Simulation summary

PBEsol gives tetragonal PbCr7 (space group I4/mmm) (at the lattice parameters of Cr7Ga) (remark: doubtful) a mean nearest-neighbour (NN) spacing of 2.427 angstrom and an average of the 14 shortest interatomic distances from the Pb site of 2.689 angstrom. HSEsol gives trigonal ThNa2Sb2 (space group P-3m1) a stiffness matrix element C33 of 78.83 GPa, a stiffness matrix element C44 of 22.80 GPa, a νH of 0.328, a polycrystalline longitudinal sound velocity of 3.913 km/s, a shear sound speed (polycrystalline) of 1.982 km/s and a Debye temperature (elastic) of 210.8 K. PBEsol+DMFT gives orthorhombic ZnRh2Ba2 (space group Immm) a maximum long-time d-shell magnetic moment in the paramagnetic phase of 0.017 μ_B, a largest unscreened (instantaneous) d-shell local moment of 0.950 μ_B and a quasiparticle mass enhancement of 1.055. PBEsol gives orthorhombic B3AlNP3 (space group Amm2) (remark: without LO-TO splitting) a highest optical phonon frequency at Γ of 800 cm⁻¹. r2SCAN predicts that rhombohedral Pb2GaNiO6 (space group R3) has a volume of 12 Å³ per atom. SevenNet-0 (machine-learned potential) predicts that Ni8In2Sb (space group C2/m) has a lowest zone-center optical phonon frequency (negative if imaginary) of -37.82 cm⁻¹. PBEsol+SOC gives NiPtAuZn (space group P4/mmm) (no spin) (remark: doubtful: it includes the strain energy of another functional's geometry) a total energy relative to the FM-initialised calculation of -4.03 meV per Ni atom. SG4 predicts that MgTaBi (space group P4/nmm) has a calculated band-gap energy of 0.0 eV. r²SCAN0 predicts that monoclinic V2Sc2AsP3O16 (space group Cm) (moments aligned ferromagnetically) has a calculated band-gap energy of 4.7 eV. r2SCAN predicts that rhombohedral MoV2NiO6 (space group R3) (remark: not the ground state) has a calculated band-gap energy of 0.0 eV. Experimentally, unstrained CoHgC4N4Se4 (I-4) has a volume of 21.00 Å³/atom (213 K, diffraction). PBEsol predicts that tetragonal CoHgC4N4Se4 (space group I-4) (-1.6% isotropic strain within the (001) plane) (remark: doubtful: it relaxed to a cell whose proportions differ from the given one's by over 8%) has a volume of 21 Å³ per atom. Experiment gives NbO2 (tetragonal, I41/a) a shear modulus of 97.7 GPa (298 K, Hill average from single-crystal constants, ultrasonic pulse). r2SCAN gives NbO2 (space group Fm-3m) (remark: doubtful: a missing or small moment may come from starting with too little spin, or none) a mean density of states in a window of roughly ±0.2 eV centred on EF of 1.197 states/eV per atom, an avg. Fermi velocity vF of 1.797 10⁵ m/s, an isotropic shear modulus μ (Hill approximation) of 71.89 GPa, a Hill-averaged Young's modulus of 199.0 GPa and a relative energy vs. the I41/a polymorph of 251.3 meV/atom. r2SCAN gives GeSi4C7 (space group Amm2) (remark: doubtful: it includes the strain energy of another functional's geometry) a formation enthalpy of 1.0 eV per atom. LDA gives orthorhombic MnFe7 (space group Pmmm) (remark: doubtful: it includes the strain energy of another functional's geometry) a formation enthalpy of 0.2 eV per atom. r2SCAN gives MgMnCu4Zn2 (space group P4/mmm) a mean density of states in a window of roughly ±0.4 eV centred on EF of 0.306 states/eV per atom and a largest atomic spin magnetic moment of 3.936 μ_B. PBEsol+SOC predicts that tetragonal ZnCu2CrN (space group P4/mmm) (-4.5% biaxial strain in (001), no Poisson relaxation) has a mean density of states in a window of roughly ±0.2 eV centred on EF of 0.477 states/eV per atom, a largest atomic spin magnetic moment of 1.065 μ_B and a maximum absolute local orbital moment of 0.010 μ_B. PBEsol predicts that monoclinic Bi3In3Te5Se (space group Cm) has a volume of 32 Å³ per atom. When unstrained SiO2 (cristobalite, P41212) is measured, the refractive index is 1.48 (average index). When unstrained SiO2 (α-quartz, P3121) is measured, the exciton binding energy is 0.6 eV (single crystal, approximate, absorption edge minus first exciton peak). HSE06+BSE predicts that low cristobalite (SiO2) ([001], [110] shear strain component = +1.5%) has a lowest direct exciton binding energy of 1.373 eV and an index of refraction n at a wavelength of 589 nm accounting for electron-hole attraction of 1.565. PBEsol predicts that tetragonal Np (space group P4/nmm) (+2.4% isotropic strain within the (001) plane) has a mean density of states in a window of roughly ±0.2 eV centred on EF of 2.525 states/eV per atom, an avg. Fermi velocity vF of 1.869 10⁵ m/s and an average in-plane stress (tensile positive) of 9.886 GPa. Measurements on GaCuSe2 (I-42d) find a band gap of 1.6 eV. SCAN predicts that chalcopyrite GaCuSe2 has a calculated minimum direct band gap of 0.438 eV. r2SCAN predicts that triclinic Co13Pd2 (space group P-1) has a mass per unit volume of 9.480 g/cm³, a mean nearest-neighbour (NN) spacing of 2.456 angstrom, a lattice parameter a of 5.614 angstrom, a lattice parameter b of 5.691 angstrom, a c of 6.185 angstrom and an average of the 12 shortest interatomic distances from the Co site of 2.523 angstrom. rMS-RPBEl predicts that monoclinic PtSn2HfS8 (space group C2/m) has a volume of 24 Å³ per atom. HSE06 predicts that rhombohedral RhCaH6 (space group R-3m) (remark: doubtful: it includes the strain energy of another functional's geometry) has a formation enthalpy of -0.2 eV per atom. r²SCAN+SOC gives rhombohedral Ga5NAs2Sb2 (space group R3m) a mean density of states in a window of roughly ±0.2 eV centred on EF of 0.108 states/eV per atom. HSE06 gives trigonal RhNaS2 (space group P-3m1) a stiffness matrix element C13 of 39.62 GPa, a stiffness matrix element C33 of 104.0 GPa, a stiffness matrix element C44 of 29.63 GPa, a νH of 0.271, a polycrystalline longitudinal sound velocity of 5.412 km/s and a shear sound speed (polycrystalline) of 3.032 km/s. r²SCAN+rVV10 predicts that C6H3F5O3Se (space group P-1) has a volume of 11 Å³ per atom. r2SCAN gives hexagonal CuCo3 (space group P-6m2) a mean density of states in a window of roughly ±0.2 eV centred on EF of 0.857 states/eV per atom, an avg. Fermi velocity vF of 3.062 10⁵ m/s, a spin polarization near the Fermi level of -68.36 % and a largest atomic spin magnetic moment of 1.883 μ_B. rVV10 predicts that Cu2RhCo4Ni (space group P4/mmm) has a stiffness matrix element C13 of 148.3 GPa, a stiffness matrix element C33 of 245.2 GPa, a stiffness matrix element C44 of 110.6 GPa, a largest atomic spin magnetic moment of 1.768 μ_B, a M_orb for the most magnetic atomic species of 0.115 μ_B and a νH of 0.331. r2SCAN predicts that tetragonal NiPd4Mg5 (space group P4/mmm) has a volume of 15 Å³ per atom. GFN1-xTB (tight binding) gives cubic Ru7Nb (space group Fm-3m) a bulk modulus B0 of 213 GPa. SevenNet-l3i5+D3(BJ) (machine-learned potential) gives trigonal Zn3SiS2F6 (space group P-3m1) a volume of 17 Å³ per atom. HSE06 predicts that Rh2RuAl4 (space group R3m) has a calculated band-gap energy of 0.0 eV.